First-principles data

Q: What does HSE06 give for a 2D sheet of At2Br (remark: doubtful: the cell may not be fully relaxed)?
A: The theoretical widest gap near the Fermi level is 2.273 eV and the theoretical gap between filled and empty levels is 2.273 eV.

Task: estimate the HISS result for titanite-type CaGe2O5 [C2/c, monoclinic].
Answer: theoretical widest gap near the Fermi level 5.948 eV and theoretical gap between filled and empty levels 5.948 eV

Task: estimate the HSE06 result for tetragonal Mg2SiTe4 [I-42m, tetragonal].
Answer: theoretical widest gap near the Fermi level 2.366 eV and theoretical gap between filled and empty levels 2.366 eV

Task: estimate the evGW0@r2SCAN result for a neutral P vacancy (site 1 of 2) in K2P3 [Fddd] (40-atom cell) (remark: doubtful).
Answer: theoretical widest gap near the Fermi level 1.622 eV

Task: estimate the PBEsol result for a substitutional C impurity at the N site (C_N) (site 2 of 4) in orthorhombic indium gallium aluminum nitride InGa3Al2N6 [Pmm2, orthorhombic] (1 in every 12 substituted).
Answer: theoretical widest gap near the Fermi level 1.259 eV and theoretical gap between filled and empty levels 0.000 eV

Q: What does r2SCAN+D3(BJ) give for a substitutional vanadium impurity at the Ge site in tetragonal GeO2 [I4/m, tetragonal] (12.5% V doping)?
A: The theoretical widest gap near the Fermi level is 1.292 eV and the theoretical gap between filled and empty levels is 0.826 eV.
Experiment gives undoped GeO2 (amorphous) an optical gap of 5.6 eV (absorption edge, fused glass).

Q: What does HSE12 give for a substitutional S impurity at the Se site (S_Se) (next to 2 Ti and 1 Zr) in a sheet of hafnium zirconium titanium selenide HfZrTi2Se8 (1 in every 32 substituted)?
A: The theoretical widest gap near the Fermi level is 0.914 eV and the theoretical gap between filled and empty levels is 0.914 eV.

Task: estimate the HSE06 result for a substitutional Al impurity at the In site (Al_In) (site 1 of 5) in monoclinic GaIn5P5As [Cm, monoclinic] (1 in every 15 substituted).
Answer: theoretical widest gap near the Fermi level 1.383 eV and theoretical gap between filled and empty levels 1.383 eV

Task: estimate the CAM-B3LYP result for a neutral Sc-on-In antisite (site 1 of 2) in ScIn2CrS6 [R3] (40-atom cell).
Answer: theoretical widest gap near the Fermi level 5.231 eV, theoretical gap between filled and empty levels 5.231 eV, net spin moment of the cell 12 μB and largest spin moment on one atom 2.948 μB

Q: What does PBEsol give for monoclinic Zn8S3Se2Te3 [Pm, monoclinic]?
A: The theoretical widest gap near the Fermi level is 0.818 eV and the theoretical gap between filled and empty levels is 0.818 eV.

Q: What does r2SCAN-L give for hexagonal CaSO4 [P6_422, hexagonal]?
A: The theoretical widest gap near the Fermi level is 6.054 eV and the theoretical gap between filled and empty levels is 6.054 eV.

Q: What does r2SCAN give for a neutral In vacancy (V_In) (site 4 of 7) in orthorhombic AlIn7PAs7 [Pmm2, orthorhombic] (32-atom simulation cell)?
A: The theoretical widest gap near the Fermi level is 0.218 eV and the theoretical gap between filled and empty levels is 0.000 eV.

Q: What does HSE06 give for a neutral O interstitial in Cd7ZnTe8 [P3m1] (48-atom cell)?
A: The theoretical widest gap near the Fermi level is 1.571 eV and the theoretical gap between filled and empty levels is 1.571 eV.

Task: estimate the GAM result for Mg substituting for Li (site 2 of 2) in hexagonal LiO [P63/mmc] (1 in 16).
Answer: theoretical widest gap near the Fermi level 1.775 eV and theoretical gap between filled and empty levels 0.000 eV
Measurements on undoped LiO (P63/mmc) find an optical gap of 3.0 eV (powder, 295 K, UV/Vis diffuse reflectance).

Q: What does HSE06 give for 4H-SiC?
A: The theoretical widest gap near the Fermi level is 3.238 eV and the theoretical gap between filled and empty levels is 3.238 eV.
Experiment gives SiC (P63mc) a band gap of 3.1 eV (4H, 298 K).

Task: estimate the HSE06 result for a neutral Ga-on-In antisite defect (Ga_In) (site 1 of 3) in trigonal scandium indium gallium nitride Sc2In3GaN6 [P3m1, trigonal] (36-atom simulation cell).
Answer: theoretical widest gap near the Fermi level 2.550 eV and theoretical gap between filled and empty levels 2.550 eV